TaScBa$_{2}$O$_{6}$ (P4/mmm) / hybrid DFT (HSE06) / computed E$_{gap}$: 4.50 eV; vs observed: TaScBa2O6 (Fm-3m): band gap = 4.66 eV (powder, diffuse reflectance)
BiAgSrBa (F-43m) / DFT (r2SCAN) / computed E$_{gap}$: 0.24 eV
LiNa$_{2}$SbSe$_{4}$ (I-4), on the lattice of Na2LiPSe4 / DFT (PBEsol) / computed E$_{gap}$: 1.09 eV
Zr$_{3}$Se$_{2}$ (I4/mmm) / rVV10 / computed E$_{gap}$: 0.00 eV
Al1 Cl2 I1 (C2/m), in the GaCl2I lattice / GW (G0W0@PBE) / computed E$_{gap}$: 6.26 eV
Ba2NF (R-3m) / DD-r2SCANH / computed E$_{gap}$: 2.47 eV
PbBaI (R-3m) / r2SCAN+D3(BJ) / computed E$_{gap}$: 0.00 eV
BaCuSn (P63/mmc) / HSEsol+SOC / computed E$_{gap}$: 0.00 eV
ZrPd2Cd (Fm-3m) / sX-LDA / computed E$_{gap}$: 0.00 eV
sodium bismuth fluoride NaBiF6 (P312) / hybrid DFT (HSE06) / computed E$_{gap}$: 5.56 eV
GaRh$_{2}$Ta (I4/mmm) / PBEsol+SOC / computed E$_{gap}$: 0.00 eV
AuBa$_{2}$P (Fm-3m) / hybrid DFT (HSE06) / computed E$_{gap}$: 1.03 eV